DFT results

[HSE06+D3(BJ)] tetragonal LuOBiS2 in P4/nmm, no. 129: computed E_g = 1.16 eV
[WC] V2SnO6 in P-31m, no spin: computed E_g = 0.00 eV
[LDA (VWN)] tetragonal Ta2CoCu in I4/mmm, no. 139: computed E_g = 0.00 eV
[DFT (LDA)] Al4SiC4 in P63mc, +2% uniaxial strain along [0001]: computed E_g = 1.05 eV [experiment: unstrained Al4SiC4 (hexagonal, P63mc): band gap = 2.4 eV (single crystal, UV-Vis-NIR transmittance)]
[DFT (LDA)] trigonal RbLiIrCl6 in P312, no. 149, in the CsLiIrCl6 lattice: computed E_g = 0.00 eV
[vdW-DF-C09] trigonal Ru2AgCu5 in P3m1, no. 156: computed E_g = 0.00 eV
[DFT (PBEsol)] cubic ordered Cs0.75Rb0.25Br in Im-3m, no. 229, in the Cs3RbCl4 lattice: computed E_g = 4.48 eV
[hybrid DFT (HSE06)] cubic PuSb in Fm-3m, no. 225, +1.5% (001) biaxial strain: computed E_g = 0.00 eV
[WC] Ti3Pt3Ge2Si in Imm2, -1.6% biaxial strain in the (001) plane: computed E_g = 0.83 eV
[PBEsol+DMFT] tetragonal Nb5Se4 in I4/m, no. 87: computed E_g = 0.00 eV [experiment: band gap = 0 eV (a metal, no gap)]
[hybrid DFT (HSE06)] rhombohedral Cd6S5Se in R3m, no. 160: computed E_g = 1.75 eV
[vdW-DF-cx] tetragonal LaFeIrGa2 in I-4m2, no. 119: computed E_g = 0.00 eV